HSEsol gives B1 CdS a computed band gap of 1.11 eV. Measurements on CdS (P63mc) find a band gap of 2.4 eV (295 K).
TPSS predicts that trigonal Ge7C (P3m1, #156) (remark: doubtful) has a density of states within about 0.2 eV of the Fermi level of 0.086 states/eV per atom.
PBE predicts that rock-salt LaS (Fm-3m) (+2% biaxial strain in the (001) plane, other dimensions held) has a density of states within about 0.2 eV of the Fermi level of 0.623 states/eV per atom, a mean Fermi velocity of 6.434 10⁵ m/s, an energy relative to the unstrained cell of 12.57 meV/atom and a mean in-plane stress, positive in tension of 3.811 GPa.
rev-vdW-DF2 predicts that hexagonal AlBNP (P-6m2, #187) has a formation energy of 1.15 eV/atom.
Stillinger-Weber (force field) gives cubic ordered Cd0.25Hg0.75Se (P-43m, #215) (-1.5% biaxial strain in (001), no Poisson relaxation) (remark: without LO-TO splitting) a highest zone-center phonon frequency of 239 cm-1.
PBEsol predicts that LiNbSO (Pmm2) (-2.4% uniaxial strain along [100]) has a computed band gap of 0.00 eV.
MACE-MPA-0 (machine-learned potential) predicts that tetragonal AuCuIn4 (I422, #97) has a formation energy of -0.08 eV/atom.
PBE gives rhombohedral GaAlO3 (R-3, #148) (remark: without LO-TO splitting) a highest zone-center phonon frequency of 685 cm-1.
LDA predicts that KNbO3 (P4mm) (remark: doubtful) has a mean electron effective mass of 0.40 m_e.
PBEsol predicts that wurtzite BeTe (P63mc, #186) (remark: without LO-TO splitting) has a highest zone-center phonon frequency of 509 cm-1. When BeTe (F-43m) is measured, the highest zone-centre phonon is 461 cm⁻¹ (film, Raman scattering).
SCAN predicts that tetragonal Zr2HfCN2 (I4/mmm, #139) has a density of states within about 0.2 eV of the Fermi level of 0.240 states/eV per atom.
r2SCAN predicts that ZrTi3Si2Ge2 (Pm) has a lattice constant a of 5.144 Å, a lattice constant b of 3.679 Å, a lattice constant c of 7.277 Å, a density of 5.616 g/cm³, a mean distance to the nearest neighbour of 2.549 Å and a β of the conventional cell of 110.5 °.
PBE predicts that Li2PdGa (F-43m) has a density of 5.561 g/cm³, a mean distance to the nearest neighbour of 2.641 Å, a lattice constant a of 6.100 Å and a mean distance from the Ga site to its 8 nearest neighbours of 2.641 Å.
PBE predicts that Ru3Ir (Pmm2) (+1.5% biaxial strain in the (001) plane) has a volume of 14.2 Å³/atom.
PBEsol gives orthorhombic Ga4AlP4As (Imm2, #44) (under biaxial strain of +0.8% in the (001) plane) a volume of 20.8 Å³/atom.
MACE-MPA-0 (machine-learned potential) gives trigonal Ba2HfTiSe6 (P-3m1, #164) (ε_[0001] = +3%, uniaxial) a volume of 28.9 Å³/atom.
PBE predicts that bcc Fe (Im-3m) has a net magnetic moment of 2.14 μB/atom. In the lab, it shows a saturation moment per atom of 2.2 μB (bcc).
PET-MAD-S 1.6 (machine-learned potential) predicts that Sn (Fd-3m) (at 8 GPa) has a bulk modulus of 77 GPa. Measurements on Sn (Fd-3m) at ambient pressure find a bulk modulus of 42.5 GPa (semiconducting form).
MACE-MPA-0 (machine-learned potential) predicts that orthorhombic BiNbO4 (Cmmm, #65) has a lowest optical phonon at the zone centre (negative if imaginary) of -175.0 cm⁻¹.
PBEsol gives rhombohedral WTiCSi (R3m, #160) a density of states within about 0.2 eV of the Fermi level of 0.714 states/eV per atom and a mean Fermi velocity of 3.792 10⁵ m/s.
r2SCAN gives trigonal Ti3ZrNb2N6 (P3m1, #156) (at 4 GPa) a change in volume of -1.310 %.
PBEsol predicts that β-brass (CuZn) (Pm-3m, #221) (remark: without LO-TO splitting) has a highest zone-center phonon frequency of 217 cm-1.
PET-OMat-S (machine-learned potential) gives β-Sn3N4 (remark: without LO-TO splitting) a highest zone-center phonon frequency of 735 cm-1.
PBE gives Ta6O13 (C2/m) (+1.6% biaxial strain in the (001) plane) (remark: doubtful) an energy relative to the unstrained cell of 8.333 meV/atom.
HSE06@PBE predicts that monoclinic CdHgCl2Br2 (P21/m, #11) (ε_[010] = +1.6%, uniaxial) has a computed smallest direct gap of 3.193 eV.
rev-vdW-DF2 predicts that rhombohedral BaPb2C2O6F2 (R-3m, #166) (under biaxial strain of -1.5% in the (10-10) plane) has a strain normal to the (10-10) plane of 1.249 %.
PET-OMat-S (machine-learned potential) gives rhombohedral TaVCSi (R3m, #160) (remark: without LO-TO splitting) a highest zone-center phonon frequency of 670 cm-1.
SevenNet-0 (machine-learned potential) gives trigonal GaAl5Sb6 (P3m1, #156) a formation energy of -0.18 eV/atom.
PBEsol gives orthorhombic In2Ga2AsSb3 (Imm2, #44) (at 0.5 GPa) a computed band gap of 0.00 eV.
PBEsol gives hexagonal ZrZnP (P-62m, #189) (ε_[0001] = -1.2%, uniaxial) a density of states within about 0.2 eV of the Fermi level of 0.584 states/eV per atom, an energy relative to the unstrained cell of 1.064 meV/atom and a uniaxial stress, positive in tension of -1.989 GPa.
MACE-MPA-0+D3(BJ) (machine-learned potential) gives orthorhombic Mg3Zn4O7 (Imm2, #44) a bulk modulus of 132 GPa.
PBE+U predicts that monoclinic LiMn2N2F2 (Cm, #8) (remark: not the ground state) has a hole mass (harmonic mean over directions) of 6.707 m_e and a largest spin moment on one atom of 4.091 μB.